Computed values

According to r2SCAN meta-GGA, AuTa3O8 (No. 72) has an atomic volume of 11.1 Å3/atom.
At the DFT-LDA level, strontium diazenide (SrN2) (No. 139) shows an atomic volume of 14.2 Å3/atom.
According to HSE06 hybrid DFT, Hf3SnO8 (No. 3) has an atomic volume of 12.2 Å3/atom.
At the r2SCAN meta-GGA level, Th3C2O (No. 71) shows an atomic volume of 18.4 Å3/atom.
According to r2SCAN meta-GGA, Li2BaGeSe4 (I-42m) has an atomic volume of 25.9 Å3/atom.
According to r²SCAN+rVV10, Sb5Se5S2 (P-3m1) has an atomic volume of 26.3 Å3/atom.
At the HSE06 hybrid DFT level, La6Sn3N2 (No. 139) shows an atomic volume of 29.8 Å3/atom.
According to GGA-PBEsol, FeCoSn2 (P2/m) has an atomic volume of 16.8 Å3/atom.
According to GGA-PBEsol, YCoAl2 (Cmcm) has an atomic volume of 17.2 Å3/atom.
According to r2SCAN meta-GGA, Li4CuGa3 (No. 160) has an atomic volume of 13.9 Å3/atom.
In experiments on CaAl2Ge2 (P-3m1), the volume is 21.68 Å³/atom (293 K, diffraction). According to GGA-PBEsol, CaAl2Ge2 (P-3m1) has an atomic volume of 21.1 Å3/atom.
At the r²SCAN+rVV10 level, CuInSiTe4 (No. 82) shows an atomic volume of 30.9 Å3/atom.